Mo2RuIr5Al4 [I4/mmm], +0.8% uniaxial strain along [100]; r2SCAN; density of states within about 0.4 eV of the Fermi energy: 0.284 states/eV per atom; ΔE vs. the undeformed cell: 1.034 meV per atom; uniaxial tensile stress (negative in compression): 2.954 GPa
ScAlN2 [Pmc21], +0.75% uniaxial strain along [010]; PBEsol; a-axis lattice constant: 3.399 angstrom; c: 4.467 angstrom; mass per unit volume: 3.556 g/cc; average distance from each atom to its closest neighbor: 1.941 angstrom; shortest bond length from Al to its first coordination sphere: 1.875 angstrom; maximum first-shell bond length around aluminum: 1.987 angstrom
cubic antiperovskite OPbSr₃, biaxially strained by -1% in the (110) plane; AM05; volume per atom: 26.6 Å³/atom; vs expt.: unstrained OPbSr3 (Pm-3m): volume 27.32 Å³/atom (diffraction)
In3GaP2Sb2 [R3m], +3.6% biaxial strain in the (0001) plane; PBEsol; density of states within about 0.2 eV of the Fermi energy: 0.047 states/eV per atom; ΔE vs. the undeformed cell: 24.13 meV per atom; average of the two in-plane principal stresses (tension taken as positive): 3.580 GPa
MgSSc₂SeTe₂ [P1, No. 1], at the lattice parameters of MgIn₂SeSTe₂; r2SCAN; εs: 8.4
ZnHg5Se2Te4 [Cm], at 2 GPa; PBEsol; lowest optical-branch frequency at the BZ center (negative for an imaginary mode): 10.83 cm^-1
K₂NaSc₃Se₆ [Cm, No. 8]; HSE06; calculated bandgap: 2.39 eV
ordered Ta₀.₅Nb₀.₅Bi [Pmm2, No. 25]; PBEsol (remark: without LO-TO splitting); top zone-centre optical mode: 215 cm^-1
ordered Mg₀.₄Zn₀.₆S₀.₈Te₀.₂ [R3m, No. 160], biaxially strained by +1.5% in the (0001) plane; HSE06; volume per atom: 23.3 Å³/atom
Ga₂SiTe [I4̄2d, No. 122]; PET-OMAD-S+D3(BJ) (machine-learned potential); bulk elastic modulus: 61 GPa
SrRuRhP2 [I-4m2]; r2SCAN; ρph(300 K) in the ab plane: 22.20 micro-ohm cm; phonon contribution to the c-axis resistivity at 300 K: 72.71 micro-ohm cm; total EPC strength λ: 0.327; electron mean free path λ (300 K): 8.049 nm
MgPbCdSnTe4 [P2/m]; HSE06; formation enthalpy: -0.50 eV/atom
IrAlCu2 [P4mm]; vdW-DF3-opt1; density of states within about 0.2 eV of the Fermi energy: 0.295 states/eV per atom; avg. Fermi velocity vF: 6.293 10⁵ m/s
hexagonal-diamond Ge [P63/mmc], +1.5% shear strain between [0001] and [11-20]; B1WC; calculated bandgap: 0.51 eV
NiSi [Pmmn, No. 59]; r2SCAN; lowest optical-branch frequency at the BZ center (negative for an imaginary mode): 186.8 cm^-1
CNZr₄ [I4̄m2, No. 119]; HSE06; density of states within about 0.2 eV of the Fermi energy: 0.337 states/eV per atom
MnSi2 [Fm-3m]; r2SCAN; mass per unit volume: 4.374 g/cc; average distance from each atom to its closest neighbor: 2.393 angstrom; a-axis lattice constant: 5.526 angstrom; ⟨d⟩ from the Mn site to its 8 NNs: 2.393 angstrom; vs expt.: MnSi2 (tetragonal): density 5.24 g/cm³
PdPtTa₁₀ [C2/m, No. 12]; r2SCAN; density of states within about 0.4 eV of the Fermi energy: 0.823 states/eV per atom; maximum zone-centre phonon frequency ω_max of the modelled cell: 183.5 cm^-1
GeMg₂O₄ [Fd3̄m, No. 227], biaxially strained by -1% in the (001) plane; TASK; calculated minimum vertical band gap: 5.387 eV; vs expt.: GeMg2O4 (spinel, Fd-3m): optical gap 5.1 eV (film, spectroscopic ellipsometry)
Hf₃Ni [P4/mmm, No. 123]; PBEsol; intrinsic resistivity at 300 K: 40.2 micro-ohm cm
InTe [Fm-3m], +1.5% shear strain between [001] and [110]; PBEsol (remark: without LO-TO splitting); top zone-centre optical mode: 90 cm^-1
CuGeNO [Pmc21]; PBEsol; formation enthalpy: -0.57 eV/atom
AuCu₂Zn [P4/mmm, No. 123]; PET-OMAD-S (machine-learned potential); C44: 64.99 GPa; ν_VRH: 0.350; isotropic aggregate VP: 4.088 km/s; transverse elastic wave velocity in the polycrystal: 1.964 km/s; Debye temperature derived from elastic moduli: 277.8 K
AgLi₃O₆Si₂ [P2₁, No. 4]; r2SCAN; mass per unit volume: 3.546 g/cc; average distance from each atom to its closest neighbor: 1.761 angstrom; a-axis lattice constant: 6.282 angstrom; length of lattice vector b: 4.336 angstrom; c: 9.661 angstrom; conventional unit cell angle β: 91.47 deg
AlAs₆In₅ [P4̄m2, No. 115], at the lattice parameters of In₅AlP₆; optB86b-vdW; calculated bandgap: 0.42 eV
ordered ZnS₀.₆Se₀.₄ [I4̄m2, No. 119]; r2SCAN (remark: without LO-TO splitting); top zone-centre optical mode: 325 cm^-1
Sc2RuNi [P4/mmm]; HSE06; formation enthalpy: -0.71 eV/atom
PbGe7 [I-42m]; PBEsol; density of states within about 0.2 eV of the Fermi energy: 0.051 states/eV per atom; Hill-averaged shear modulus GH: 37.27 GPa; Hill Young's modulus EH: 92.27 GPa; C11: 95.00 GPa; C12: 40.47 GPa; C13: 40.72 GPa
AuIn₅ [P4/mmm, No. 123]; PET-OMAD-S (machine-learned potential) (remark: without LO-TO splitting); top zone-centre optical mode: 109 cm^-1
ThOsH6 [R-3m], +2% biaxial strain in the (10-10) plane; MACE-MPA-0+D3(BJ) (machine-learned potential); ΔE vs. the undeformed cell: 4.843 meV per atom; average of the two in-plane principal stresses (tension taken as positive): 4.395 GPa
HKS [P2₁/m, No. 11], biaxially strained by -2.4% in the (001) plane; r2SCAN; volume per atom: 22.2 Å³/atom
BeS [P4₂/mnm, No. 136], under uniaxial strain of +1% in the [001] direction, other dimensions fixed; LDA (VWN); calculated minimum vertical band gap: 3.746 eV